Computed values

Task: estimate the HSE12 result for Hg2Mg3S4Se (R3m).
Answer: computed min. direct gap 1.807 eV

In experiments on Cu2 Hg1 S4 Sn1 (I-42m), the band gap is 0.9 eV (powder, diffuse reflectance).
Task: estimate the HSE06 result for tetragonal Cu2 Hg1 S4 Sn1 (I-42m, no. 121).
Answer: computed min. direct gap 0.746 eV

Q: What does DD-r²SCANH give for orthorhombic Br1 C1 N1 (Pmmn, no. 59) (-0.8% biaxial strain in the (010) plane)?
A: The computed min. direct gap is 8.660 eV.

Task: estimate the r²SCAN result for triclinic Be1 Li2 Si1 Te4 (P1, no. 1).
Answer: computed min. direct gap 0.984 eV

Q: What does r²SCAN give for trigonal Mg2 Pb1 Se2 Sn1 Te2 (P3m1, no. 156)?
A: The computed min. direct gap is 1.718 eV.

Q: What does optB88-vdW give for monoclinic Al1 N4 Sc2 Y1 (Cm, no. 8)?
A: The computed min. direct gap is 1.342 eV.

Task: estimate the HSE06 result for rhombohedral Hg4 Mg3 Se2 Te5 (R3m, no. 160) (at 4 GPa).
Answer: computed min. direct gap 0.736 eV

Q: What does HSE06+D3 give for monoclinic Br3 Se1 (Cm, no. 8) (at 1 GPa)?
A: The computed min. direct gap is 2.318 eV.

Q: What does HSE06+D3 give for monoclinic Pt1 S6 Te2 (C2/m, no. 12) (+0.75% uniaxial strain along [010])?
A: The computed min. direct gap is 1.514 eV, the energy difference ΔE with respect to the unstrained lattice is 0.420 meV atom⁻¹ and the uniaxial stress (tension positive) is 0.847 GPa.

Experiment gives SiO2 (P42/mnm) at ambient pressure an optical gap of 8.75 eV (single crystal, 290 K, optical absorption threshold).
Task: estimate the HSE06 result for tetragonal silicon dioxide (I-42d, no. 122) (at 6 GPa).
Answer: computed min. direct gap 8.416 eV

Task: estimate the RS-DDH result for hexagonal lanthanum yttrium oxide (P-6m2, no. 187) (+0.8% biaxial strain in the (0001) plane).
Answer: computed min. direct gap 4.432 eV

Task: estimate the HSE06 result for rhombohedral C2 Hf1 Si1 (R3m, no. 160) (+0.75% uniaxial strain along [0001]).
Answer: computed min. direct gap 1.654 eV and median photon energy of the optical transitions 5.488 eV

Task: estimate the LDA result for cubic potassium hexachlorostannate(IV).
Answer: computed min. direct gap 2.134 eV

Task: estimate the M06-SX result for C32H16O6 (P21/c) (at 2 GPa).
Answer: computed min. direct gap 1.712 eV

Q: What does HISS give for orthorhombic Br4 C1 N2 S3 (Pna2_1, no. 33) (at 1 GPa)?
A: The computed min. direct gap is 2.522 eV.

Q: What does HSE06 give for trigonal ordered Sn2PbS0.5Te2.5 (P3m1, no. 156) (+3% uniaxial strain along [11-20], other dimensions held)?
A: The computed min. direct gap is 0.621 eV.